| compound | symmetry | system | experiment | functional | volume [Å³/atom] |
|---|---|---|---|---|---|
| ordered Sc₀.₅Al₀.₅N | R-3m | - | - | PET-OMAD-S (machine-learned potential) | 9.7 |
| Mn4NiSb2 | I4/mcm | - | - | GGA-PBE | 16.8 |
| PdP₂ | C2/c | +1.5% (001) biaxial strain | - | PET-OMat-S (machine-learned potential) | 17.4 |
| BiK₂SbTe₄ | C2/m | - | - | PET-MAD-S 1.6 (machine-learned potential) | 36.7 |
| Ti₂CN | R-3m | at 5 GPa | - | r2SCAN+rVV10 | 9.6 |
| VTaLi₂O₆ | R3 | - | - | GGA-PBEsol | 9.9 |
| ordered Sn₀.₂Si₀.₃Ge₀.₅ | Imm2 | +1% (001) biaxial strain | - | GFN1-xTB (tight binding) | 25.1 |
| SnCoCu₂S₄ | Fmm2 | uniaxial [001] strain of +3% | unstrained SnCoCu2S4 (I-42m): volume 19.63 Å³/atom (diffraction) | GGA-PBEsol | 18.8 |